Calculations on half-Heusler TiPtGe with DFT (PBE) yield a volume of 18 Å³ per atom.
Calculations on TaWMoP3 (space group Pm) with SevenNet-l3i5 (machine-learned potential) yield a volume of 15 Å³ per atom.
With DFT (PBE), we obtain for wurtzite SnC (space group P6_3mc) a volume of 16 Å³ per atom.
Calculations on PtTe2 (space group P-3m1) with AM05 yield a volume of 25 Å³ per atom. In the lab, it shows a volume of 24.43 Å³/atom (diffraction).
With PET-OMAD-S+D3(BJ) (machine-learned potential), we obtain for cubic BaTiO3 (space group Pm-3m) a volume of 12 Å³ per atom. In the lab, it shows a volume of 12.87 Å³/atom (diffraction).
With PET-OMAD-S+D3(BJ) (machine-learned potential), we obtain for Bi4Sb4Te3Se3 (space group Cm) a volume of 29 Å³ per atom.
Calculations on AlB2-type ScB2 with DFT (PBEsol) yield a volume of 10 Å³ per atom. As measured, it has a volume of 10.08 Å³/atom (diffraction).
With vdW-DF-C09, we obtain for LiGaGe (space group F-43m) a volume of 18 Å³ per atom. As measured, LiGaGe (P63mc) has a volume of 17.07 Å³/atom (diffraction).
With revPBE, we obtain for c-Si a volume of 21 Å³ per atom. As measured, it has a volume of 20.02 Å³/atom (diffraction).
Calculations on Li2HfN2 (space group P-3m1) with DFT (PBE) yield a volume of 10 Å³ per atom.
With MACE-MPA-0 (machine-learned potential), we obtain for Cd2TiSnO6 (space group R3) a volume of 13 Å³ per atom.
With MACE-MPA-0 (machine-learned potential), we obtain for SnPb3CGe3 (space group Amm2) a volume of 28 Å³ per atom.
Calculations on AlInN2 (space group P-4m2) with PET-OMat-S (machine-learned potential) yield a volume of 13 Å³ per atom.
With SevenNet-l3i5 (machine-learned potential), we obtain for Al3Ga5Te2Se2S4 (space group P1) a volume of 27 Å³ per atom.
Calculations on MgY2NiCu (space group Cmmm) with DFT (PBE) yield a volume of 21 Å³ per atom.
Calculations on BaPbTi2O6 (space group I4mm) with DFT (PBEsol) yield a volume of 13 Å³ per atom.
Calculations on Mo2CrWB16 (space group P-1) with DFT (PBEsol) yield a volume of 8 Å³ per atom.
Calculations on RbAgHfTe3 (space group P2_1/m) with PET-MAD-S 1.6 (machine-learned potential) yield a volume of 33 Å³ per atom. In the lab, it shows a volume of 31.51 Å³/atom (diffraction).
With SevenNet-l3i5 (machine-learned potential), we obtain for MgZn3O4 (space group P3m1) a volume of 12 Å³ per atom.
Calculations on hexagonal ZnS with PET-MAD-S 1.6 (machine-learned potential) yield a volume of 20 Å³ per atom. In the lab, ZnS (P63mc) shows a volume of 19.81 Å³/atom (diffraction).
With DFT-LDA, we obtain for Y2ScAl3N6 (space group C2/m) a volume of 11 Å³ per atom.
With Buckingham (force field), we obtain for brookite TiO2 (space group Pbca) a volume of 11 Å³ per atom. Measurements on it find a volume of 10.72 Å³/atom (diffraction).
Calculations on CeAlSi (space group I4_1md) with PET-OMat-S (machine-learned potential) yield a volume of 21 Å³ per atom.
Calculations on Pt3PdBi8 (space group R-3) with DFT (PBE) yield a volume of 27 Å³ per atom.
Calculations on MgPb3I8 (space group P2/m) with PBE+D3(BJ) yield a volume of 40 Å³ per atom.
With DFT (PBE), we obtain for NbRuO4 (space group P2_1/c) a volume of 10 Å³ per atom.
Calculations on PtNiGeSi (space group Pmc2_1) with DFT (PBE) yield a volume of 15 Å³ per atom.
Calculations on Ga3AlS6 (space group R3) with DFT (PBEsol) yield a volume of 18 Å³ per atom.
With DFT (PBE), we obtain for Sr2TiNbO6 (space group Fm-3m) a volume of 13 Å³ per atom.
With DFT (r2SCAN), we obtain for Hf2ZrSnO8 (space group I-42m) a volume of 11 Å³ per atom.
With PET-OMAD-S+D3(BJ) (machine-learned potential), we obtain for Sn2S3Te (space group R-3m) a volume of 24 Å³ per atom.
Calculations on YScAlN3 (space group Imm2) with DFT (PBEsol) yield a volume of 12 Å³ per atom.